DFT results

At the vdW-DF-cx level, VOCl (vanadium(III) oxychloride) [Pmmn] shows a unit-cell parameter a of 3.179 Å, a lattice parameter b of 3.852 Å and a length of lattice vector c of 7.605 Å. When it is measured, a = 3.295 Å (powder X-ray Rietveld refinement, on the paper's own axes).
According to vdW-DF-cx, Nd3Ga3Ge2O10S3 [P-62c] has a unit-cell parameter a of 10.029 Å and a length of lattice vector c of 7.328 Å. Experiment gives it a = 10.016, c = 7.337 Å (hexagonal, single crystal).
According to revPBE, Cr (chromium) [Im-3m] has a unit-cell parameter a of 2.894 Å. In the lab, Cr (Im-3m) shows a = 2.885 Å (bcc, 293 K).
At the r2SCAN+D3 level, cotunnite-type calcium hydride [Pnma] shows a unit-cell parameter a of 5.838 Å, a lattice parameter b of 3.530 Å and a length of lattice vector c of 6.717 Å. In the lab, it shows a = 5.97, b = 3.602, c = 6.834 Å (150 K, diffraction, on the paper's own axes).
At the optB86b-vdW level, YGa2 [P6/mmm] shows a unit-cell parameter a of 4.191 Å and a length of lattice vector c of 4.067 Å. In the lab, YGa2 (P6/mmm) shows a = 4.2, c = 4.1 Å.
At the vdW-DF-cx level, thiospinel CuV2S4 shows a unit-cell parameter a of 9.718 Å. When CuV2S4 (Fd-3m) is measured, a = 9.824 Å (spinel).
At the HSE06+D3 level, Si2ON2 (disilicon dinitride oxide) [Cmc2_1] shows a unit-cell parameter a of 8.831 Å, a lattice parameter b of 5.451 Å and a length of lattice vector c of 4.823 Å. When Si2ON2 (Cmc21) is measured, a = 8.891, b = 5.478, c = 4.83 Å (diffraction, on the paper's own axes).
According to r2SCAN+D3, Tl2Te (thallium(I) telluride) [C2/c] has a unit-cell parameter a of 15.839 Å, a lattice parameter b of 9.030 Å, a length of lattice vector c of 31.441 Å and a lattice parameter β of 100.45 °.
At the DFT (PBEsol) level, NaCrSi2O6 pyroxene shows a unit-cell parameter a of 9.607 Å, a lattice parameter b of 8.685 Å, a length of lattice vector c of 5.269 Å and a lattice parameter β of 107.56 °. In experiments on NaCrSi2O6 (C2/c), a = 9.567, b = 8.695, c = 5.263 Å (10 K, neutron powder diffraction, on the paper's own axes).
At the HSEsol level, cubic sodium sulfide shows a unit-cell parameter a of 6.477 Å. Experiment gives it a = 6.526 Å (antifluorite).
At the revPBE level, MnP-type chromium arsenide shows a unit-cell parameter a of 5.653 Å, a lattice parameter b of 3.681 Å and a length of lattice vector c of 6.229 Å. When it is measured, a = 3.49 Å (oP8, on the paper's own axes).
At the revTPSS level, La5Si3 [I4/mcm] shows a unit-cell parameter a of 7.973 Å and a length of lattice vector c of 13.681 Å. In the lab, it shows a = 7.95 Å.
According to AM05, Ni2B (dinickel boride) [I4/mcm] has a unit-cell parameter a of 4.917 Å and a length of lattice vector c of 4.200 Å. When it is measured, a = 4.99, c = 4.244 Å (CuAl2 type).
According to LAK, half-Heusler TiCoSn has a unit-cell parameter a of 6.079 Å. Measurements on TiCoSn (F-43m) find a = 5.997 Å (diffraction).
At the PBE+D3 level, stannite copper zinc germanium selenide shows a unit-cell parameter a of 5.576 Å and a length of lattice vector c of 11.136 Å. In the lab, it shows a = 5.61, c = 11.047 Å (stannite, 300 K).
According to MS2, Heusler Pd2HfGa has a unit-cell parameter a of 6.337 Å.
At the rev-vdW-DF2 level, Th3Si2 [P4/mbm] shows a unit-cell parameter a of 7.825 Å and a length of lattice vector c of 4.138 Å. As measured, it has a = 7.835, c = 4.154 Å (tetragonal).
According to LAK, EuIn2As2 [P6_3/mmc] has a unit-cell parameter a of 4.309 Å and a length of lattice vector c of 18.294 Å. In the lab, EuIn2As2 (P63/mmc) shows a = 4.207, c = 17.849 Å (hexagonal, single crystal, 150 K, single-crystal X-ray diffraction).
At the DFT-LDA level, SbF3 [Ama2] shows a unit-cell parameter a of 7.048 Å, a lattice parameter b of 7.128 Å and a length of lattice vector c of 4.549 Å. Experimentally, it has a = 7.26, b = 7.46, c = 4.95 Å (diffraction, on the paper's own axes).
According to optB88-vdW, NaCl-type strontium telluride has a unit-cell parameter a of 6.678 Å. As measured, it has a = 6.65 Å (rock salt).
At the SCAN level, Li2MoO4 [R-3] shows a unit-cell parameter a of 14.280 Å and a length of lattice vector c of 9.520 Å. Measurements on Li2MoO4 (R-3) find a = 14.338, c = 9.588 Å.
According to vdW-DF3-opt2, monoclinic zirconia [P2_1/c] has a unit-cell parameter a of 5.143 Å, a lattice parameter b of 5.240 Å, a length of lattice vector c of 5.309 Å and a lattice parameter β of 99.32 °. In the lab, it shows a = 5.148, b = 5.203, c = 5.316 Å (on the paper's own axes).
According to revTPSS, USi3 (uranium trisilicide) [Pm-3m] has a unit-cell parameter a of 3.976 Å. In experiments on it, a = 4.035 Å (Cu3Au type).
According to BLYP, TiNiSb [F-43m] has a unit-cell parameter a of 6.048 Å. Experiment gives TiNiSb (F-43m) a = 5.878 Å (diffraction).